crystal & symmetry & case & functional & remark & result & expt. \\
\hline
2H-SiC & P63mc & - & r2SCAN0 & - & calculated smallest direct gap 6.125 eV & SiC (3C, F-43m): smallest direct gap = 6.0 eV (298 K) \\
Sn$_4$Ge$_7$C & P3m1, No. 156 & - & PET-OMat-S (machine-learned potential) & - & shear modulus (Hill average) 20.66 GPa; Young's modulus (Hill average) 54.12 GPa; elastic constant C11 68.30 GPa; elastic constant C12 33.86 GPa; elastic constant C13 32.07 GPa; elastic constant C33 98.87 GPa & - \\
Na$_2$Hf$_2$O$_5$ & C2/m, No. 12 & +1.5% uniaxial strain along [100], other dimensions held & PBEsol & - & static dielectric constant 9.3 & - \\
In$_2$GaAs$_2$Sb & P3m1, No. 156 & +0.8% uniaxial strain along [0001] & r2SCAN & - & volume 28.9 Å³ per atom & - \\
Ga$_7$NAs$_6$ & I$\bar{4}$m2, No. 119 & - & PET-OMAD-S (machine-learned potential) & - & volume 20.7 Å³ per atom & - \\
wurtzite zinc monoxide & - & -2% biaxial strain in the (10-10) plane & PBEsol+U & - & volume 10.4 Å³ per atom & unstrained ZnO (P63mc): volume = 11.80 Å³/atom (diffraction) \\
Cu3AsS4 & P-43m & - & r2SCAN & without LO-TO splitting & highest zone-center phonon frequency 325 cm⁻¹ & - \\
diindium trioxide & C2/m, No. 12 & -3% uniaxial strain along [100] & PBEsol & - & lowest optical phonon at the zone centre (negative if imaginary) 58.24 cm⁻¹ & - \\
LiCo$_2$GaSe$_4$ & I$\bar{4}$2m, No. 121 & - & HSE06 & - & lowest optical phonon at the zone centre (negative if imaginary) 85.12 cm⁻¹ & - \\
BaAgC$_2$ & P4/mmm, No. 123 & - & PBEsol & - & volume 18.5 Å³ per atom & - \\
MoMn$_2$Al & Fm$\bar{3}$m, No. 225 & - & rVV10 & - & volume 12.9 Å³ per atom & - \\
In$_2$B$_3$N$_5$ & I$\bar{4}$m2, No. 119 & - & r2SCAN+D4 & - & volume 9.0 Å³ per atom & - \\